Simulation summary

formula, symmetry, system, measured, functional, calculated band gap [eV]
In4PdZn, P4/mmm, "(101)-oriented surface, 3.7 Å film", -, r²SCAN+SOC, 0.00
GeNaP, P63mc, "(11-20)-oriented surface, 10.9 Å film", -, HISS, 1.16
CdS2SeZn2, R3m, "(11-20)-oriented surface, 7.9 Å film", -, GGA-PBEsol, 1.99
Ga, Cmcm, "(010)-oriented surface, 16.0 Å film", "bulk Ga (Cmce): band gap = 0 eV (a metal, no gap)", TM, 0.00
CsLiSe, P21/m, -, -, AM05, 2.00
HfRhAl, Pnma, -, -, HSE, 0.00
Cu2PtRh, R3m, "(11-20)-oriented surface, 4.0 Å film", -, HSE, 0.00
Sn2Si3C4Ge, Imm2, "(010) surface, 3.4 Å film", -, GGA-PBEsol, 0.00
AlNiP, F-43m, "(110)-oriented surface, 11.5 Å film", -, r²SCAN, 0.00
Al3Zn, C2/m, "(010)-oriented surface, 7.0 Å film", -, r²SCAN, 0.00
AgAlCu2, P4mm, "(110)-oriented surface, 8.7 Å film", -, HSE, 0.00
AlCoHf, P-62m, "(10-10)-oriented surface, 11.8 Å film", -, r²SCAN, 0.00
Au2BaGaMg, I-4m2, -, -, HSE, 0.00
As4Te3, C2/m, -, -, rev-vdW-DF2, 0.00
CoHfNbSi2, C2/m, -, -, PBEsol+DMFT, 0.00
Se2V, Cmce, "2D sheet, 2 layers", -, rVV10, 0.00